DFT results

Cl₈MnNa₆ [Fm3̄m] by DFT (LDA) => net spin moment 0.33 μB per atom
Ba₂O₆RuTi [Pmm2], applied [010]–[100] shear of +2.25% by DFT-PBEsol => net spin moment 0.03 μB per atom
FeMnNi [Fmm2], +2% uniaxial strain along [100], other dimensions held by DFT-PBE => net spin moment 0.00 μB per atom
Bi2RuFeO6 [R3], +1.6% uniaxial strain along [0001] by DFT-r2SCAN => net spin moment 0.48 μB per atom
AsCr₄LiO₈ [I4̄m2], biaxially strained by +1% in the (001) plane, cell otherwise fixed by DFT-PBEsol => net spin moment 0.00 μB per atom
BrCrS [Pmmn], magnetic moments reversed on every other (110) plane by DFT-PBEsol => net spin moment 0.00 μB per atom; vs experiment: BrCrS (orthorhombic layered van der Waals, Pmmn): saturation moment per atom 0.9167 μB (single crystal, in a saturating field, magnetization)
BiFe₂O₆P [R3m], magnetic moments reversed on every other (101̄1) plane by PBE+U => net spin moment 0.00 μB per atom
Fe4Ta2O9 [P-3c1], +1.5% biaxial strain in the (0001) plane by DFT-r2SCAN => net spin moment 1.07 μB per atom
MnNbSi [P6̄2m], under biaxial strain of +1.5% in the (0001) plane by DFT-PBEsol => net spin moment 0.20 μB per atom
MnPd₂Sb [P4/mmm], magnetic moments reversed on every other (001) plane by DFT-PBE => net spin moment 0.00 μB per atom; vs experiment: MnPd2Sb (Fm-3m): saturation moment per atom 1.1 μB (powder)
CoFe₂V [P4/mmm], +1.5% uniaxial deformation along [100], cell otherwise fixed by DFT (LDA) (remark: doubtful) => net spin moment 1.08 μB per atom
pyrophanite (MnO₃Ti) [R3̄], biaxially strained by -4.5% in the (0001) plane, cell otherwise fixed by DFT-r2SCAN => net spin moment 0.00 μB per atom